We ran HSE06 on SrLa₃As₃S (space group P6̄m2, hexagonal) and found that its theoretical band gap is 1.11 eV.
We ran r2SCAN on Mg₂Zn₃O₅ (space group Imm2, orthorhombic) and found that its theoretical band gap is 2.11 eV. Experiment gives Zn0.6Mg0.4O (alloy, wurtzite, P63mc) an optical gap of 4.35 eV (film, 298 K, approximate, excitonic absorption edge, barrier layers, optical transmittance).
When Nb₂CN (space group R3̄m, rhombohedral) (+1.5% biaxial strain in the (10-10) plane) is calculated with MS2, the theoretical band gap is 0.00 eV.
We ran PBE on K2FeCoSe4 (space group C2) and found that its density of states within about 0.2 eV of the Fermi level is 0.487 states/eV per atom, its spin polarisation near the Fermi level is 82.23 % and its largest spin moment on one atom is 2.754 μB.
We ran PET-OMat-S (machine-learned potential) on corundum-type Ga₂O₃ (-1.5% biaxial strain in the (11-20) plane) and found that its energy relative to the unstrained cell is 4.925 meV/atom and its mean in-plane stress, positive in tension is -5.377 GPa.
We ran PBE+U on CaAgMnF₆ (space group C2/c, monoclinic) and found that its lattice constant a is 5.809 Å, its lattice constant b is 9.735 Å, its lattice constant c is 9.577 Å and its β of the conventional cell is 92.70 °.
When CoCuGeSi (space group Pm) is calculated with PBEsol, the lattice constant a is 5.269 Å, the lattice constant b is 3.387 Å, the lattice constant c is 5.797 Å, the density is 7.165 g/cm³, the mean distance to the nearest neighbour is 2.310 Å and the β of the conventional cell is 90.07 °.
When hcp Au (space group P63/mmc) is calculated with PBE, the density of states within about 0.2 eV of the Fermi level is 0.296 states/eV per atom and the mean Fermi velocity is 13.01 10⁵ m/s.
When FeNbSe₄ (space group P2/m, monoclinic) (at 3 GPa) is calculated with rev-vdW-DF2, the lattice constant a is 5.659 Å, the lattice constant b is 3.403 Å, the lattice constant c is 5.932 Å, the density is 6.755 g/cm³, the mean distance to the nearest neighbour is 2.445 Å and the shortest distance from Fe to its first shell of neighbours is 2.409 Å.
When La3Si2 (space group P4/mbm) (at 2 GPa) is calculated with RPBE, the volume is 27.9 Å³ per atom.
We ran MACE-MPA-0 (machine-learned potential) on BaPbTi2O6 (space group P4mm) and found that its formation energy is -2.85 eV per atom.
When PbCdTe₂ (space group P6̄m2, hexagonal) is calculated with LDA (remark: doubtful: it includes the strain energy of another functional's geometry), the formation energy is -0.08 eV per atom.
We ran MS2 on SiGeO₄ (space group F4̄3m, cubic) (remark: doubtful) and found that its hole mass (harmonic mean over directions) is 1.764 m_e.
When TaNbO₅ (space group Pm, monoclinic) (+1% uniaxial strain along [001]) is calculated with PET-OMat-S (machine-learned potential), the volume is 14.3 Å³ per atom.
When MgCu₂O₃ (space group P4mm, tetragonal) (at 6 GPa) is calculated with rev-vdW-DF2, the change in volume is -15.58 %.
When NbS₂Cl₂ (space group C2/m, monoclinic) is calculated with HSE06@PBE, the theoretical band gap is 2.33 eV. As measured, it has a band gap of 1.89 eV (single crystal, 298 K, indirect, optical absorption).
We ran PBE+D3 on ThCr2Si2-type BaCu₂S₂ (-1% uniaxial strain along [100]) and found that its theoretical smallest direct gap is 0.297 eV. Experiment gives unstrained BaCu2S2 (α, Pnma) a band gap of 2.3 eV.
We ran PBEsol+SOC on a 2D slab of WSeTe (+2.4% biaxial strain in its plane) and found that its electron affinity is 3.96 eV.
We ran PBE+D3(BJ) on AgGaSSe (space group R3m, rhombohedral) and found that its theoretical band gap is 0.00 eV. Measurements on AgGaSSe (alloy, I-42d) find a band gap of 2.33 eV (nanostructure, UV-vis absorption edge extrapolation).
We ran PBE on ScCo₃P₂ (space group P6/mmm, hexagonal) and found that its net magnetic moment is 0.03 μB per atom.
We ran PBE on MgCdCo₄O₈ (space group F4̄3m, cubic) (-1.5% biaxial strain in the (110) plane) and found that its energy relative to the unstrained cell is 4.360 meV/atom and its mean in-plane stress, positive in tension is -4.362 GPa.
We ran PBE on InCrCN (space group P4/mmm, tetragonal) and found that its volume is 11.6 Å³ per atom.
We ran PBEsol on Mn₃WP₂As₂ (space group Pm, monoclinic) (+3.6% biaxial strain in the (001) plane) and found that its volume is 14.0 Å³ per atom.
When Mg₅S₃Se₂ (space group R3m, rhombohedral) is calculated with LDA, the formation energy is -1.42 eV per atom.
When In₂PAs (space group P4̄m2, tetragonal) (at 2 GPa) is calculated with GFN1-xTB (tight binding) (remark: without LO-TO splitting), the highest zone-center phonon frequency is 346 cm⁻¹.
When TiW2CN2 (space group Amm2) is calculated with PBE (remark: doubtful: it includes the strain energy of another functional's geometry), the formation energy is -0.51 eV per atom.
We ran PET-OMat-S (machine-learned potential) on SnGeN₂ (space group Ima2, orthorhombic) (+1.5% biaxial strain in the (010) plane) and found that its energy relative to the unstrained cell is 4.290 meV/atom and its mean in-plane stress, positive in tension is 3.160 GPa.
We ran WC on a sheet of TaS2 (+4% biaxial strain in its plane) (remark: doubtful) and found that its energy relative to the unstrained cell is 35.39 meV/atom.
We ran PBEsol on SrHfP₂ (space group R3̄m, rhombohedral) (at 1.5 GPa) and found that its lattice constant a is 3.827 Å, its lattice constant c is 20.32 Å, its density is 6.340 g/cm³, its mean distance to the nearest neighbour is 2.711 Å, its shortest distance from Hf to its first shell of neighbours is 2.631 Å and its longest distance from Hf to its first shell of neighbours is 2.631 Å.
When Hf₂ZrTiO₈ (space group Pmm2, orthorhombic) (-2% biaxial strain in the (001) plane) is calculated with MACE-MPA-0 (machine-learned potential), the volume is 20.1 Å³ per atom.
We ran PBE on a 2D slab of ZrTiTe₄ (+2.4% biaxial strain in its plane) and found that its work function is 4.93 eV.
We ran CHGNet 0.3.0 (machine-learned potential) on La₂TaAsO₈ (space group Cm, monoclinic) (-1% biaxial strain in the (001) plane) and found that its volume is 13.1 Å³ per atom.